Task: estimate the PET-MAD-S 1.6 (machine-learned potential) result for hexagonal TaNb2C3 (P-6m2, #187) (+2.4% isotropic strain within the (0001) plane).
Answer: average volume per atom 13.7 Å^3/atom

Q: What does DFT (PBE) give for zinc-blende CuCl?
A: The elastic stiffness constant C44 is 15.12 GPa, the transverse elastic wave velocity in the polycrystal is 1.592 km/s and the Θ_D (elastic) is 197.2 K.
In experiments on CuCl (F-43m), the C44 is 15.35 GPa (sphalerite), the transverse speed of sound is 1.456 km/s (zincblende, Hill average from single-crystal stiffnesses, ultrasonic pulse) and the Debye temperature is 240 K (sphalerite, 300 K).

Task: estimate the PBE+U result for CsNiFeF6 (Imma).
Answer: magnetic moment 0.00 μB/atom

Q: What does DFT-LDA give for RbOH (P21/m)?
A: The electron band mass is 0.39 m0.

Q: What does revPBE give for rhombohedral RuFeSi4 (R-3m, #166)?
A: The electronic DOS in a window of about ±0.2 eV centered on the Fermi energy is 0.571 states/eV per atom.

Q: What does MACE-MPA-0 (machine-learned potential) give for Fe2CoPt (Pmm2) (+1.6% biaxial strain in the (001) plane, other dimensions held) (remark: doubtful: it relaxed to a cell whose proportions differ from the given one's by over 8%)?
A: The E_strain is 7.894 meV atom⁻¹ and the average in-plane normal stress (+ tensile, − compressive) is 5.952 GPa.

Task: estimate the r2SCAN meta-GGA result for MnZrO3 (R3c) (-3% biaxial strain in the (0001) plane, other dimensions held) (remark: doubtful).
Answer: electron band mass 1.89 m0

Task: estimate the DFT (PBE) result for orthorhombic Sr2ZrHfO6 (Amm2, #38).
Answer: average volume per atom 14.4 Å^3/atom

Task: estimate the DFT (PBEsol) result for orthorhombic Pb4Zr2Sb2O13 (Imm2, #44) (at p = 6 GPa).
Answer: average volume per atom 13.9 Å^3/atom

Task: estimate the r2SCAN meta-GGA result for trigonal Ta2Si4CGe5 (P3m1, #156) (remark: doubtful: it relaxed to a cell whose proportions differ from the given one's by over 8%).
Answer: average volume per atom 17.7 Å^3/atom

Q: What does DFT (PBEsol) give for Si2CN4 (Aea2) (+2.4% biaxial strain in the (001) plane)?
A: The cell parameter a is 5.640 Å, the length of lattice vector b is 14.35 Å, the cell length c is 4.808 Å, the D_calc is 2.121 g/cc, the mean nearest-neighbor separation is 1.514 Å and the minimum first-shell coordination distance d_min of Si is 1.729 Å.
In experiments on Si2CN4 (Aea2), a = 5.44, b = 13.58, c = 4.81 Å (powder, diffraction, on the paper's own axes).

Q: What does WC give for C (R-3)?
A: The theoretical energy band gap is 3.47 eV.
As measured, C (diamond) has a band gap of 5.47 eV (near room temperature).

Q: What does PBE+U give for monoclinic LuRe2FeO8 (P2/c, #13)?
A: The cell parameter a is 5.264 Å, the length of lattice vector b is 5.647 Å, the cell length c is 10.78 Å and the lattice angle β of the conventional cell is 115.4 degrees.

Task: estimate the WC result for monoclinic InGa2AlAs4 (Cm, #8).
Answer: theoretical minimum direct band gap 0.209 eV

Task: estimate the DFT (PBE) result for rhombohedral Ba2ZrTiO6 (R-3m, #166) (keeping the Pb2ZrTiO6 lattice).
Answer: theoretical energy band gap 2.41 eV
As measured, unstrained Ba2ZrTiO6 (alloy, Pm-3m) has a band gap of 3.3 eV (diffuse reflectance).

Task: estimate the PET-MAD-S 1.6 (machine-learned potential) result for trigonal In2AuSb3 (P-3m1, #164).
Answer: elastic stiffness constant C44 10.64 GPa, Poisson's ratio ν_H in the Hill approximation 0.412, aggregate compressional wave velocity V_P 2.681 km/s, transverse elastic wave velocity in the polycrystal 1.038 km/s and Θ_D (elastic) 117.2 K

Task: estimate the r2SCAN meta-GGA result for rhombohedral Ag3AsSe3 (R3c, #161) (at p = 6 GPa).
Answer: average volume per atom 20.7 Å^3/atom
Experiment gives Ag3AsSe3 (R3c) at ambient pressure a volume of 23.06 Å³/atom (diffraction).

Task: estimate the rev-vdW-DF2 result for cubic ZrI4 (P-43m, #215) (+1% isotropic strain within the (001) plane) (remark: doubtful).
Answer: hole conductivity effective mass (directional harmonic mean) 1.249 m0

Task: estimate the r2SCAN meta-GGA result for tetragonal K2SnCl6 (P4/mnc, #128).
Answer: enthalpy of formation -1.71 eV atom⁻¹
When K2SnCl6 (Fm-3m) is measured, the formation enthalpy is -1482 kJ/mol (powder, 298 K, experimental value quoted from the HSC Chemistry 8 database).

Q: What does HSE06@PBE give for trigonal Sn2S3Se (P3m1, #156) (-0.75% isotropic strain within the (0001) plane)?
A: The theoretical minimum direct band gap is 1.642 eV.

Q: What does EAM (force field) give for tetragonal CoNiCu (I4mm, #107) (remark: without LO-TO splitting)?
A: The maximum zone-center phonon frequency (no LO-TO splitting) is 270 cm^-1.

Task: estimate the r2SCAN meta-GGA result for orthorhombic SrBi2 (Cmcm, #63).
Answer: D_calc 8.209 g/cc, mean nearest-neighbor separation 3.326 Å, cell parameter a 4.947 Å, length of lattice vector b 18.07 Å, cell length c 4.576 Å and average Sr-site bond length (12 nearest neighbors) 3.715 Å

Task: estimate the DFT (PBEsol) result for orthorhombic NiAs2 (Pnnm, #58) (keeping the CuAs2 lattice).
Answer: electronic DOS in a window of about ±0.2 eV centered on the Fermi energy 0.497 states/eV per atom

Task: estimate the DFT (PBEsol) result for monoclinic Si3Ge7C2 (Cm, #8).
Answer: enthalpy of formation 0.39 eV atom⁻¹